{"compound": "indium titanium nitride InTi3N2", "space_group": "P63/mmc", "method": "DFT-r2SCAN", "resistivity at 300 K of a square wire 8 nm wide in r2SCAN, with any correction for spin-orbit coupling [μΩ cm]": 95.7, "Drude lifetime of the electrons at 300 K in r2SCAN, with any correction for spin-orbit coupling [fs]": 8.0, "phonon-limited resistivity at 77 K by Ziman's formula in r2SCAN, with any correction for spin-orbit coupling [μΩ cm]": 5.57, "plasma energy in r2SCAN, with any correction for spin-orbit coupling [eV]": 2.82, "rise of the phonon-limited resistivity with temperature at 300 K [% per K]": 0.449, "ratio of the highest to the lowest resistivity by direction in r2SCAN, with any correction for spin-orbit coupling": 1.04}
{"compound": "zirconium nitride Zr8N7", "space_group": "P4/mmm", "method": "isotropic Eliashberg theory in r2SCAN", "superconducting temperature by isotropic Eliashberg theory [K]": 5.9}
{"compound": "copper tungsten oxide Cu3WO6", "space_group": "Ia-3", "method": "r2SCAN+U", "shear modulus [GPa]": 72, "Young's modulus [GPa]": 190}
{"compound": "NaAuO2", "space_group": "Cmcm", "method": "DFT-r2SCAN", "magnetic moment [μB/atom]": 0.0}
{"compound": "vanadium tungsten oxide V2W3O14", "space_group": "P21/c", "method": "r2SCAN+U", "bulk modulus [GPa]": 54}
{"compound": "GaAl4N5", "space_group": "R3m", "system": "temperature: 300, grain: 20", "method": "Boltzmann equation in r2SCAN", "mean lattice thermal conductivity at 300 K by the Boltzmann equation in r2SCAN [W/(m K)]": 138.59, "lattice thermal conductivity in its worst direction at 300 K by the Boltzmann equation in r2SCAN [W/(m K)]": 68.35, "ratio of the best direction's lattice thermal conductivity to the worst's at 300 K by the Boltzmann equation in r2SCAN": 2.54, "mean width of the phonons, as a share of their frequency, at 300 K by the Boltzmann equation in r2SCAN [%]": 0.20, "share of the lattice thermal conductivity that is tunnelling between modes at 300 K by the Boltzmann equation in r2SCAN [%]": 0.00, "mean lattice thermal conductivity in r2SCAN at 300 K in grains of 20 nm [W/(m K)]": 22.0}
{"compound": "hafnium tantalum silicide HfTaSi", "space_group": "Fmmm", "system": "pH: 7", "method": "a Pourbaix diagram (r2SCAN, with tabulated energies of ions and oxides)", "driving force to decompose in water at pH 7 and 1.23 V [eV per atom]": 9.40, "share of its atoms other than O and H that dissolve or leave as gas at pH 7 and 1.23 V [%]": 0.00, "volume of the solids with oxygen that it turns into at pH 7 and 1.23 V, over its own": 2.1}
{"compound": "intermetallic Dy2Ni9Ga8", "space_group": "R-3m", "method": "DFT-r2SCAN", "volume [Å³/atom]": 14}
{"compound": "iron fluoride FeF2", "space_group": "P42/mnm", "system": "temperature: 300, grain: 50", "method": "Boltzmann equation in PET-OMat, on a structure that the potential relaxed and DFT didn't", "mean lattice thermal conductivity at 300 K by the Boltzmann equation in a learned potential [W/(m K)]": 9.13, "lattice thermal conductivity in its best direction at 300 K by the Boltzmann equation in a learned potential [W/(m K)]": 11.08, "lattice thermal conductivity in its worst direction at 300 K by the Boltzmann equation in a learned potential [W/(m K)]": 8.16, "ratio of the best direction's lattice thermal conductivity to the worst's at 300 K by the Boltzmann equation in a learned potential": 1.36, "mean lattice thermal conductivity with one isotope of each element at 300 K by the Boltzmann equation in a learned potential [W/(m K)]": 9.15, "mean width of the phonons, as a share of their frequency, at 300 K by the Boltzmann equation in a learned potential [%]": 2.37}
{"compound": "rubidium tantalum thallium arsenide Rb5TaTl2As4", "space_group": "Pnma", "method": "r2SCAN+rVV10", "density [g/cm³]": 5.35, "energy above competing phases [meV/atom]": -80, "cohesive energy [eV/atom]": 3.03}
{"compound": "calcium tin bromide Ca3SnBr3", "space_group": "Pm-3m", "method": "DFT-r2SCAN", "remark": "the magnetic order is undecided", "magnetic moment [μB/atom]": 0.0}
{"compound": "LaRh3B2", "space_group": "P6/mmm", "method": "DFT-r2SCAN", "volume [Å³/atom]": 14, "measured": "volume = 13.63 Å³/atom (diffraction)"}
{"compound": "monoclinic As2Se3", "system": "carriers: electrons", "method": "DFT-HSE06", "electron mass in HSE06, in the lightest direction [mₑ]": 0.56, "electron mass in HSE06, in the heaviest direction [mₑ]": 1.51, "assured density-of-states mass of the electrons in HSE06 [mₑ]": 2.87, "complexity factor of the electrons in HSE06": 6.4, "assured complexity factor of the electrons in HSE06": 6.4, "least vertical distance from the electrons' band to the next, near its edge, in HSE06 [eV]": 0.04}
{"compound": "tungsten oxide W4O7", "space_group": "Fd-3m", "system": "temperature: 300", "method": "Boltzmann equation in r2SCAN+U", "remark": "without scattering by spins", "mean lattice thermal conductivity at 300 K by the Boltzmann equation in r2SCAN+U [W/(m K)]": 20.19, "lattice thermal conductivity in its worst direction at 300 K by the Boltzmann equation in r2SCAN+U [W/(m K)]": 20.19, "ratio of the best direction's lattice thermal conductivity to the worst's at 300 K by the Boltzmann equation in r2SCAN+U": 1.00}
{"compound": "HgGe5Si2SbAs", "space_group": "P3m1", "method": "DFT-r2SCAN", "density [g/cm³]": 5.38, "energy above competing phases [meV/atom]": 63, "cohesive energy [eV/atom]": 3.42}
{"compound": "intermetallic Pt3Zn2Ga", "space_group": "Pmmm", "system": "spin-orbit: if heavy", "method": "the bands' velocities (r2SCAN, with PBEsol's spin-orbit correction)", "plasma energy in r2SCAN, with any correction for spin-orbit coupling [eV]": 6.85}
{"compound": "intermetallic Ta3WOs", "space_group": "I4mm", "system": "spin-orbit: if heavy", "method": "the bands' velocities (r2SCAN, with PBEsol's spin-orbit correction)", "plasma energy in r2SCAN, with any correction for spin-orbit coupling [eV]": 4.32}
{"compound": "ZnNi(BO3)2", "space_group": "R-3", "system": "(10-17)-oriented surface, ISPIN = 1", "method": "DFT-r2SCAN", "surface energy [J/m2]": 1.3}
{"compound": "Hf3TaV3C3Cl8", "space_group": "P3m1", "system": "wavelength: 555, thickness: 200", "method": "DFT-r2SCAN", "yellowness b*": -1, "chroma C*": 3, "share of sunlight that a flat surface absorbs [%]": 70, "transmittance of daylight through a film 200 nm thick [%]": 2}
{"compound": "YPd2Ga3", "space_group": "P6/mmm", "method": "DFT-r2SCAN", "bulk modulus [GPa]": 124}
{"compound": "titanium tin oxide Ti2SnO5", "space_group": "Cmcm", "method": "DFT-r2SCAN", "magnetic moment [μB/atom]": 0.0}
{"compound": "Rh11VO18", "space_group": "P3", "method": "Meep, on r2SCAN+U with the gap of HSE06", "wire-grid extinction ratio at 365 nm [dB]": 34.3, "wire-grid transmittance at 365 nm [%]": 59}
{"compound": "Zn3Sn2P4Te", "space_group": "F222", "system": "(113)-oriented surface", "method": "r2SCAN+rVV10", "remark": "may be polar", "surface energy [J/m2]": 0.9}
{"compound": "Be3GeS5", "space_group": "C2221", "system": "temperature: 300, grain: 20, mass of: Ge, mass: 18.0", "method": "Boltzmann equation in the hybrid HSE06, with Ge's mass set to 18", "mean lattice thermal conductivity at 300 K by the Boltzmann equation in HSE06, with one element's mass changed [W/(m K)]": 35.06, "lattice thermal conductivity in its best direction at 300 K by the Boltzmann equation in HSE06, with one element's mass changed [W/(m K)]": 37.44, "lattice thermal conductivity in its worst direction at 300 K by the Boltzmann equation in HSE06, with one element's mass changed [W/(m K)]": 31.13, "ratio of the best direction's lattice thermal conductivity to the worst's at 300 K by the Boltzmann equation in HSE06, with one element's mass changed": 1.20, "mean lattice thermal conductivity with one isotope of each element at 300 K by the Boltzmann equation in HSE06, with one element's mass changed [W/(m K)]": 36.23, "mean width of the phonons, as a share of their frequency, at 300 K by the Boltzmann equation in HSE06, with one element's mass changed [%]": 0.40}